DFT results

crystal  symmetry  system  method  remark  result  lab value
KAuSe  Cmcm  -  PBE  -  volumetric mass density 5.38 g/cm3; ΔE vs. competing phases -40 meV atom⁻¹; atomisation energy per atom 2.93 eV/atom  -
AlGeSe  R-3m  -  r2SCAN with spin-orbit coupling  -  VB-edge spin splitting Δv from r2SCAN 0.000 meV; Rashba spin-orbit coupling strength at the top of the valence band in r2SCAN 0.00 eV Å; CB-edge spin splitting Δc from r2SCAN 0.000 meV; r²SCAN conduction-band-edge Rashba constant 0.00 eV Å; r2SCAN VBM valley splitting 0.000 meV  -
LiPO3  Aem2  -  r2SCAN  -  volumetric mass density 2.40 g/cm3; atomisation energy per atom 5.14 eV/atom  LiPO3 (monoclinic, P2/c): density 2.461 g/cm³
Gd2Ir3PtSi4  P-4m2  -  r2SCAN  -  modulus of rigidity 102 GPa; modulus of elasticity 256 GPa  -
NaFeRh2O8  P2/c  -  r2SCAN+U  -  formation enthalpy -1.0 eV/atom  -
TiBeBN  P-3m1  -  r2SCAN  -  formation enthalpy -1.2 eV/atom  -
ZrMnFePt5  P4/mmm  -  r2SCAN  -  magnetic moment 0.2 μB/atom  -
Mn2O3  R-3  -  r2SCAN+U+rVV10  -  largest site-resolved magnetic moment 4.04 Bohr magnetons; magnetization 0.00 T; ferromagnetic stabilization energy relative to the lowest competing magnetic order -21 meV per magnetic atom  Mn2O3 (Pbca): ordered moment 3.1 μB (for Mn, 2 K, neutron powder diffraction)
MoPtAl6  P4/nmm  -  r2SCAN  -  volumetric mass density 4.86 g/cm3; ΔE vs. competing phases 185 meV atom⁻¹; atomisation energy per atom 4.47 eV/atom; density of states at the Fermi energy 0.10 per eV per atom  -
Co2Rh4GaAl  R-3m  -  r2SCAN  -  magnetic moment 0.7 μB/atom  -
Sr2FeCrO6  Fm-3m  -  r2SCAN  -  magnetic moment 0.3 μB/atom  -
Rb2La4O7  R3m  -  r2SCAN  -  volumetric mass density 5.67 g/cm3; ΔE vs. competing phases 44 meV atom⁻¹; atomisation energy per atom 5.97 eV/atom  -
SrLaCrO4  I4mm  -  r2SCAN  -  magnetic moment 0.0 μB/atom  -
double perovskite La2MgGeO6  -  -  PBE  -  volumetric mass density 6.47 g/cm3; ΔE vs. competing phases 16 meV atom⁻¹; atomisation energy per atom 6.06 eV/atom  -
Cs5SbI2  P4/mmm  -  optB86b-vdW  the crystal is unstable  energy required to liberate iodine as a solid 2.94 eV per I atom  -
MgMnO3  R3c  -  a test of r2SCAN+U's magnetic order (no splitting calculated)  -  mean altermagnetic spin-splitting energy calculated with the HSE06 hybrid functional 0.000 eV  -
Na2Cu2RuO6  C2/m  -  r2SCAN  -  calculated electronic band gap 0.0 eV  -
Mn7O8  Fm-3m  -  r2SCAN  -  magnetic moment 0.2 μB/atom  -
MnSb2O6  P-31m  double counting: following, kelvin: 600  PBEsol+DMFT at 600 K, paramagnetic  -  Eg (DMFT, paramagnetic) 2.6 eV; maximum single-axis long-lived local moment of the paramagnetic phase from DMFT 4.9 Bohr magnetons; maximum instantaneous local moment along a single axis (DMFT) 4.89 Bohr magnetons  MnSb2O6 (P321): band gap 1.78 eV (nanostructure, photoacoustic spectroscopy)
Gd3SbO3  C2/m  -  r2SCAN  -  volume per atom 19 Å^3/atom  volume 19.30 Å³/atom (293 K, diffraction)
MnMo2O7  R-3m  -  r2SCAN+U  -  volume per atom 22 Å^3/atom  -
TiCl3  Cmmm  -  r2SCAN+U+rVV10  -  formation enthalpy -1.7 eV/atom  TiCl3 (phase not stated): formation enthalpy -722.1 kJ/mol (298 K)
Ba2GaNbO6  Fm-3m  nonmagnetic calculation  r2SCAN  -  volume per atom 13 Å^3/atom  -
FeRuOsGa  F-43m  -  r2SCAN  -  formation enthalpy -0.1 eV/atom  -